Computed values

Compound & Symmetry & System & Theory & Remark & Theoretical band-gap energy [eV] & measured \\
\hline
A15 V$_3$Si & - & at 12 GPa & DFT-r2SCAN & - & 0.00 & V3Si (Pm-3n) at ambient pressure: band gap = 0 eV (a metal, no gap) \\
Al1 B1 P2 & C2/m & - & DFT-PBEsol & - & 0.00 & - \\
ordered Cd$_2$Sn$_{0.5}$Si$_{0.5}$O$_4$ & C2/m & - & HSE06@PBE & - & 1.81 & - \\
Cu1 Na1 O1 & P4/mmm & - & DFT (LDA) & - & 0.34 & - \\
Ge1 Mg2 O6 Ti1 & R3 & on the lattice of Mg2SnGeO6 & DFT-PBE & - & 2.92 & - \\
InGaSe2 & - & sheet, +1.2% biaxial strain in its plane & HSE06@PBE & - & 2.19 & - \\
Al1 Co6 Ir2 Ta3 & Cm & at 12 GPa & DFT-r2SCAN & - & 0.00 & - \\
Al3 As3 In1 N1 & Cm & +2% biaxial strain in the (001) plane & HSE06@PBE & - & 1.07 & - \\
Ga1 Mg1 Ni4 & P$\bar{6}$m2 & at 10 GPa & rSCAN & - & 0.00 & - \\
O6 Ta2 Zn1 & P4$_2$/mnm & - & PBE0@PBE & - & 5.41 & O6 Ta2 Zn1 (Pbcn): band gap = 4.36 eV \\
ScTaB2 & Pmn21 & +1.5% uniaxial strain along [010], other dimensions held & DFT-PBEsol & - & 0.00 & - \\
Pt1 S6 Se2 Sn3 & Cm & - & HSE06@PBE & - & 1.34 & - \\
2H-LiNbS$_2$ & - & at 4 GPa & GW (G0W0 from PBE) & - & 1.07 & - \\
In2 S4 Zn1 & - & atomically thin sheet, +2.4% biaxial strain in its plane & revPBE & - & 0.00 & - \\
GeY3SbS7 & P3m1 & on the lattice of GeBi3SbS7 & DFT-HSE06 & - & 1.70 & - \\
Eu2SrP2O8 & R-3m & - & DFT-HSE06 & - & 3.39 & - \\
C1 Si1 & P3m1 & +2.4% biaxial strain in the (10-10) plane & HSE06@PBE & - & 2.36 & unstrained C1 Si1 (6H, P63mc): band gap = 3.0 eV (UV-Vis-NIR transmission) \\
rhombohedral BiFeO$_3$ & R3c & +1% uniaxial strain along [0001] & DFT-PBEsol & not the ground state & 0.00 & - \\
Se4 Sn1 Ti1 & - & atomically thin sheet & DFT-PBE & - & 0.00 & - \\
C3 Fe17 Sc2 & R$\bar{3}$m & -1.2% uniaxial strain along [0001] & DFT-PBEsol & - & 0.00 & - \\
ordered HfS$_{0.5}$Se$_{1.5}$ & - & atomically thin sheet, +6% biaxial strain in its plane & HSE06@PBE & - & 2.17 & - \\
ordered In$_{0.5}$Ga$_{0.5}$S$_{0.25}$Se$_{0.75}$ & P3m1 & +1.5% biaxial strain in the (0001) plane & HSE06@PBE & - & 0.95 & - \\
W3Co2Ni & P-3m1 & - & DFT-PBE & - & 0.00 & - \\
TaNbN2 & P3m1 & at 10 GPa & DFT (LDA) & - & 0.00 & - \\